Q: What does PBE give for In4BAs2Sb3 (space group R3m)?
A: The near-Fermi-level density of states (DOS, window half-width ≈ 0.2 eV) is 0.089 states/eV per atom.

Q: What does r²SCAN give for AlIn2GaAs4 (space group P-42m) (+0.8% uniaxial strain along [001])?
A: The volume is 25.6 Å³/atom.

Q: What does MACE-MPA-0 (machine-learned potential) give for Ti2NbCN2 (space group P3m1)?
A: The lowest zone-center optical phonon frequency (negative if imaginary) is 120.9 cm-1.

Task: estimate the PBE result for Pd2ScHg (space group Fm-3m) (remark: doubtful).
Answer: average electron speed at the Fermi level 5.971 10⁵ m/s

Task: estimate the PBEsol result for ScTaO4 (space group Cmmm) (-0.8% biaxial strain in the (001) plane).
Answer: strain energy per atom 1.915 meV atom⁻¹ and mean in-plane normal stress in the tension-positive convention -2.895 GPa

Q: What does r²SCAN give for In2AsSb (space group P3m1, trigonal)?
A: The volume is 31.8 Å³/atom.

Q: What does PET-MAD-S 1.6+D3(BJ) (machine-learned potential) give for In3GaSe2S2 (space group P3m1, trigonal) ((0001) in-plane biaxial strain of +1.5%)?
A: The strain energy per atom is 3.515 meV atom⁻¹ and the mean in-plane normal stress in the tension-positive convention is 1.379 GPa.

Task: estimate the MACE-MPA-0+D3(BJ) (machine-learned potential) result for the aluminum indium gallium oxide AlIn2GaO6 (space group R3, rhombohedral).
Answer: volume 11.0 Å³/atom

Task: estimate the PBE result for ScTe2Sb3Se (space group R3m, rhombohedral).
Answer: cell length a 4.250 angstrom, cell length c 39.51 angstrom, crystal density 5.998 g cm⁻³, mean distance to the closest neighbouring atom 2.948 angstrom, d_min(Sb–first shell) 2.860 angstrom and maximum distance from Sb to its first-shell neighbors 3.254 angstrom

Experimentally, Ga0.75Al0.25As (alloy, F-43m) has a band gap of 1.81 eV (film, 300 K, direct, reflectivity).
Q: What does LDA give for the gallium aluminum arsenide Ga3AlAs4 (space group P3m1, trigonal) ([0001] axis strained by +3.6%, remaining dimensions unchanged)?
A: The computed Eg (direct) is 0.331 eV.

Task: estimate the LDA result for GaAl2As3 (space group Imm2) (-2.4% uniaxial strain along [100]).
Answer: computed Eg 1.10 eV

Task: estimate the HSE06@PBE result for an isolated sheet of BiNbS2Se2 (ε_biax = +1.5% in plane).
Answer: computed Eg (direct) 1.070 eV

Q: What does PET-OMat-S (machine-learned potential) give for Bi2VAsO8 (space group I-4, tetragonal)?
A: The lowest zone-center optical phonon frequency (negative if imaginary) is 69.50 cm-1.

Task: estimate the PBE result for Ag2CuSn intermetallic (space group P-6m2, hexagonal) (under 4 GPa).
Answer: computed Eg 0.00 eV

Task: estimate the GFN1-xTB (tight binding) result for Al7N2P3As2 (space group Cm, monoclinic).
Answer: lowest zone-center optical phonon frequency (negative if imaginary) 60.31 cm-1

Task: estimate the r²SCAN result for MgIr2O4 (space group Fd-3m).
Answer: computed Eg 1.56 eV

Q: What does PBE give for the tantalum niobium sulfide Ta3NbS10 (space group P4mm, tetragonal)?
A: The crystal density is 3.297 g cm⁻³, the mean distance to the closest neighbouring atom is 2.331 angstrom, the cell length a is 6.506 angstrom, the cell length c is 11.38 angstrom and the average distance from the S site to its 2 nearest neighbors is 2.351 angstrom.

Task: estimate the PBEsol result for Ag4AsCl (space group R-3m).
Answer: volume 19.1 Å³/atom

Measurements on Si0.5Ge0.5 (alloy, amorphous) find an optical gap of 1.43 eV (film, hydrogenated a-Si,Ge:H, about 50 at.% Ge, magnetron sputtered, Tauc plot).
Task: estimate the HSEsol+SOC result for wurtzite SiGe (space group P63mc, hexagonal).
Answer: computed Eg 0.83 eV

Task: estimate the revPBE result for the ruthenium niobium oxide RuNbO4 (space group Cmmm, orthorhombic) (at the lattice parameters of VNbO4).
Answer: computed Eg 0.00 eV

Q: What does PBE0@PBE give for SiGeO4 (space group Cmmm, orthorhombic)?
A: The computed Eg is 6.13 eV.

Task: estimate the revTPSS result for PbTiO2S (space group Amm2, orthorhombic).
Answer: computed Eg (direct) 1.022 eV

Task: estimate the PBEsol result for TiTaAl2 intermetallic (space group Pmmm, orthorhombic).
Answer: formation energy -0.32 eV per atom

Task: estimate the LDA result for the indium gallium selenide InGa3Se4 (space group P3m1, trigonal).
Answer: direction-averaged hole mass mh (harmonic mean) 0.119 m₀

Task: estimate the PET-OMat-S (machine-learned potential) result for PtGe3SeSTe2 (space group Pm, monoclinic).
Answer: lowest zone-center optical phonon frequency (negative if imaginary) 16.75 cm-1

In experiments on Nb3Ga (Pm-3n), the volume is 17.21 Å³/atom (diffraction).
Q: What does PET-MAD-S 1.6 (machine-learned potential) give for A15 Nb3Ga (space group Pm-3n, cubic)?
A: The volume is 17.4 Å³/atom.

Task: estimate the PBEsol result for Mg3Zr2O7 (space group Cmc21).
Answer: volume 11.3 Å³/atom

Q: What does PBEsol give for the strontium hafnium tin oxide Sr3Hf2SnO9 (space group P4/mmm, tetragonal)?
A: The volume is 13.7 Å³/atom.

Task: estimate the LDA result for the zinc tin oxide ZnSnO2 (space group Imma, orthorhombic).
Answer: computed Eg 1.37 eV

Task: estimate the MACE-MPA-0 (machine-learned potential) result for B20 ruthenium monosilicide.
Answer: volume 13.2 Å³/atom

Q: What does rVV10 give for AlB3N4 (space group R3m, rhombohedral) (under 1.5 GPa)?
A: The computed Eg is 0.54 eV.

Q: What does GW (G0W0 from PBE) give for SnGe3Se3Te (space group Pm, monoclinic) (+5.4% shear, axes [100] and [010])?
A: The computed Eg (direct) is 0.672 eV.